Simulation summary

## PtPdIn [C2/m, No. 12], +5.4% shear, axes [010] and [001]
r2SCAN+SOC results
computed band gap: 0.00 eV

## Cd2AlBiO6 [R3, No. 146]
HSE06 results
computed band gap: 1.88 eV

## LuAuTe2 [R-3m], on the lattice of ScAuTe2
OFR2 results
computed band gap: 0.31 eV

## In2Al3As3Bi2 [R3m, No. 160]
rSCAN results
computed band gap: 0.00 eV

## CaPb2SnTe4 [P4/mmm, No. 123], constrained to the SrPb2SnTe4 lattice
GW (G0W0@r2SCAN) results
computed band gap: 0.86 eV

## NaGaSnO4 [I-4, No. 82]
MS1 results
computed band gap: 2.72 eV

## ZrPt2S2Se4 [P3m1], +1.5% shear strain between [11-20] and [1-100]
HSE06+D3(BJ) results
computed band gap: 0.00 eV

## ordered In0.25Al0.25Ga0.5Te0.25Se0.75 [Cm, No. 8]
B1WC results
computed band gap: 1.44 eV

## TiPdNi2Ge2 [P4mm, No. 99]
rMS-RPBEl results
computed band gap: 0.00 eV

## AuAs [P21/m, No. 11], constrained to the AuSb lattice
HSE06 results
computed band gap: 0.00 eV

## Na2SrSnI6 [R3, No. 146]
DSH results
computed band gap: 4.59 eV

## ErFe2Si2 [I4/mmm, No. 139], (001) plane strained biaxially by +2%, remaining dimensions unchanged
HSE06 results
computed band gap: 0.00 eV

## Cu2ZnSnS4 [Pmn21, No. 31]
mTASK results
computed band gap: 0.86 eV

## AlB3P3As [Pm, No. 6]
HSE06 results
computed band gap: 0.98 eV

## Pb3GeTe8 [P422]
HSE06 results
computed band gap: 0.00 eV

## rhombohedral perovskite LaAlO3, +2.25% shear, axes [1-100] and [11-20]
r2SCAN results
computed band gap: 4.16 eV
measured: unstrained LaAlO3 (R-3c): band gap 5.6 eV (single crystal, optical measurement)